First-principles data

crystal, space group, system, method, remark, volume [A^3/atom], observed
orthorhombic CoMnNi2, Pmmm, biaxially strained by -1.6% in the (001) plane, PBE, not the ground state, 11, -
tetragonal F2OTi, P4/mmm, pressure: 1.5 GPa, LDA, -, 13, -
trigonal ordered In0.5Ga0.5As, P3m1, biaxially strained by -0.8% in the (0001) plane, r2SCAN, -, 25, -
δ-Ga2O3, -, pressure: 5 GPa, PBE, -, 10, "Ga2O3 (C2/m) at ambient pressure: volume = 10.44 Å³/atom (273 K, diffraction)"
orthorhombic B8LaThW2, Amm2, -, r2SCAN+D3(BJ)-ATM+SOC, -, 11, -
HfZrN, Cmmm, -2.4% biaxial strain in the (100) plane, MACE-MPA-0 (machine-learned potential), -, 15, -
ZrTiN2, P4/mmm, +3% uniaxial strain along [001], PET-MAD-S 1.6 (machine-learned potential), -, 11, -
hexagonal NbSeTe, P-6m2, "P-6m2 ordered phase, 30% dissimilar pairs", PBE+D3(BJ), -, 23, -
tetragonal O2Ti, P42/nmc, pressure: 4 GPa, GFN1-xTB (tight binding), doubtful: it relaxed to a cell whose proportions differ from the given one's by over 8%, 9, "O2Ti (P42/mnm) at ambient pressure: volume = 10.39 Å³/atom (300 K, diffraction)"
K2CuGaH6, Fm-3m, at 3 GPa, PBE+D3(BJ), -, 10, -
tetragonal ordered AlP0.5As0.5, P-4m2, -, GFN1-xTB (tight binding), -, 21, -
trigonal ordered In0.5Ga0.5P, P3m1, +2% [0001] uniaxial strain, PBEsol+D3(BJ), -, 23, -